Computed values

formula	space group	case	theory	remark	result	observed
LiPSe2	#12	-	PBE	-	mean atomic volume 22 A^3/atom	-
CuS	P42/mmc	+1.6% uniaxial strain along [100]	PBEsol	-	cell length c 5.897 Å; crystallographic density Dx 4.526 g/cm^3; mean nearest-neighbour (NN) spacing 2.266 Å; minimum first-shell distance around S 2.262 Å; longest S bond length in the first coordination shell 2.276 Å	unstrained CuS (covellite, P63/mmc): density = 4.602 g/cm³ (calculated from unit cell)
H4MnO2Br2	#12	-	r2SCAN+rVV10	not the ground state	net magnetization 0.6 μB per atom	-
MoReS2Se2	-	sheet, -0.8% biaxial strain in its plane	PBEsol	-	density of states within about 0.2 eV of the Fermi energy 0.495 states/eV per atom	-
LuSi2TaO8	#119	-	SevenNet-l3i5 (machine-learned potential)	without LO-TO splitting	highest-frequency Γ mode without LO–TO splitting 1031 cm⁻¹	-
NiMn2SnO6	#146	+1.5% isotropic strain within the (0001) plane	HSE03	-	net magnetization 0.6 μB per atom	-
Cu2ZnGeTe4	#121	+2.4% isotropic strain within the (001) plane	LDA	-	mean atomic volume 26 A^3/atom	-
Hg2Cd2SeSTe2	#25	+1% isotropic strain within the (001) plane	LDA	-	longest Hg bond length in the first coordination shell 2.774 Å; (001) out-of-plane strain -1.490 %	-
Li2ZnTiH8	#2	[001] axis strained uniaxially by +1.5%	PBEsol	doubtful	average electron effective mass 1.39 m0	-
CoAl7	#65	-	EAM (force field)	-	GH 36.33 GPa; modulus of elasticity (Hill average) 95.61 GPa	-
Al3P2As	#119	-	MACE-MPA-0+D3(BJ) (machine-learned potential)	-	lowest zone-center optical phonon frequency (negative if imaginary) 113.1 cm⁻¹	-
ordered Pt2Ge0.5Si0.5	#187	keeping the Co4GeSi lattice	r2SCAN	-	theoretical Eg 0.0 eV	-
V4C3N	#221	-	PET-OMat-S (machine-learned potential)	without LO-TO splitting	highest-frequency Γ mode without LO–TO splitting 655 cm⁻¹	-
Ga3As2Sb	#10	-	r2SCAN+D3(BJ)	doubtful: it includes the strain energy of another functional's geometry	formation enthalpy 0.0 eV atom⁻¹	-
Ni2Zn2SbAs	#99	[001] axis strained uniaxially by -0.5%	PBEsol	-	lowest zone-center optical phonon frequency (negative if imaginary) 89.86 cm⁻¹	-
PbTi2SnO6	#123	-	MACE-MPA-0 (machine-learned potential)	-	single-crystal elastic constant C44 87.92 GPa	-
BaSrZr2O6	#123	[100] axis strained uniaxially by +1.6%	MACE-MPA-0 (machine-learned potential)	-	strain energy Es 3.016 meV atom⁻¹; uniaxial tensile stress (negative in compression) 3.915 GPa	-
MoZrCrN3	P3m1	on the lattice of HfZrCrN3	AM05	-	net magnetization 0.0 μB per atom	-
ordered Ga0.5Al0.5N	#156	+4.5% isotropic strain within the (0001) plane	GLLB-SC	-	reciprocal of the direction-averaged inverse hole effective mass 0.626 m0	-
AuCs	#221	-	PET-OMAD-S (machine-learned potential)	-	bulk modulus B0 15 GPa	-
ZrWC2	#25	[001] axis strained uniaxially by -1%	LDA	-	mean atomic volume 11 A^3/atom	-
CaOsO3	#140	-	PET-MAD-S 1.6 (machine-learned potential)	-	mean atomic volume 12 A^3/atom	-
CuAl	R-3m	-	PBEsol	-	single-crystal elastic constant C13 71.87 GPa; single-crystal elastic constant C33 276.7 GPa; single-crystal elastic constant C44 52.95 GPa; Poisson's ratio (Hill) 0.333; longitudinal acoustic velocity (polycrystalline average) 5.667 km/s; vt (polycrystal) 2.838 km/s	-
AgThCuS3	#63	-	PBEsol	without LO-TO splitting	highest-frequency Γ mode without LO–TO splitting 299 cm⁻¹	-
La2AlLuO6	#6	-0.8% isotropic strain within the (001) plane	PBE	doubtful	reciprocal of the direction-averaged inverse hole effective mass 2.381 m0	-
tantalum (Ta)	#225	-	PBE	-	mean atomic volume 19 A^3/atom	Ta (P-421m): volume = 18.44 Å³/atom (295 K, diffraction)
Ga4Al2P3Sb3	P-4m2	+2.4% uniaxial strain along [110]	PBE	-	mean strain normal to the load axis -0.696 %	-
Hf3TiAl2C2	#164	-	PET-OMAD-S (machine-learned potential)	-	mean atomic volume 16 A^3/atom	-
HfZr2NbO8	#82	[001] axis strained uniaxially by -3%	PBE	-	unit-cell edge length a 5.118 Å; cell length c 10.17 Å; crystallographic density Dx 7.251 g/cm^3; mean nearest-neighbour (NN) spacing 2.044 Å; minimum first-shell distance around Nb 1.987 Å; longest Nb bond length in the first coordination shell 1.987 Å	-
yavapaiite-type BaGeP2O8	-	[100] axis strained uniaxially by -1%	PBEsol	-	longest P bond length in the first coordination shell 1.565 Å; mean strain normal to the load axis 0.139 %	-
Cs2Au2I3Cl3	Fmm2	-1.2% uniaxial strain along [001]	PET-OMAD-S+D3(BJ) (machine-learned potential)	-	strain energy Es 0.569 meV atom⁻¹; uniaxial tensile stress (negative in compression) -0.499 GPa	-
SnWS4	#74	+0.5% isotropic strain within the (001) plane	PBE	-	longest S bond length in the first coordination shell 2.690 Å; (001) out-of-plane strain -0.321 %	-